First-principles data

compound	space group	case	functional	remark	result	expt.
Ga₄SeS₃	R3m, rhombohedral	-	r2SCAN meta-GGA	-	average volume per atom 23.4 Å³ per atom	-
TlSe-type thallium indium disulfide	-	-	HSE06 with spin-orbit coupling where it matters, averaged at 300 K, over all directions	-	average hole effective mass (HSE06) 0.63 m_e	-
InHf₃N₅	Cmcm, orthorhombic	-	r2SCAN meta-GGA	-	E_hull (compound itself excluded from the hull) 76 meV atom⁻¹	-
In₇Ga₁₆SbN₂₄	Pm, monoclinic	(101̄)-oriented surface	r2SCAN meta-GGA	-	surface energy 1.42 J/m2	-
Ru₂Ir₂Si₃P	P2₁/c, monoclinic	(301̄)-oriented surface	r2SCAN meta-GGA	-	work function φ 4.87 eV	-
CsRbGd₂O₄	P6̄m2, hexagonal	-	r2SCAN meta-GGA	-	incompressibility 82 GPa	-
Al8Sb3As5	P-42m	neutral Al vacancy, Al-rich	r2SCAN+rVV10	-	defect formation enthalpy ΔHf 3.19 eV	-
La₄Cu₂Te₃	C2/m, monoclinic	(101̄)-oriented surface	r2SCAN meta-GGA	-	work function φ 3.07 eV	-
Ag₄Mg₈Al₃CrTe₁₆	P4̄m2, tetragonal	-	r2SCAN meta-GGA	the magnetic order is undecided	net magnetic moment μ 0.09 Bohr magnetons per atom	-
Sr₉Ti₄O₁₇	I4/mmm, tetragonal	-	HSE06 hybrid DFT	-	computed Eg 3.47 eV	-
NiAs-type magnesium telluride	P6₃/mmc, hexagonal	-	r2SCAN+rVV10	-	average volume per atom 26.0 Å³ per atom	MgTe (P63mc): volume 32.42 Å³/atom (diffraction)
InPa₃O₈	R3̄m, rhombohedral	(0001)-oriented surface	r2SCAN+rVV10	-	surface energy 0.18 J/m2	-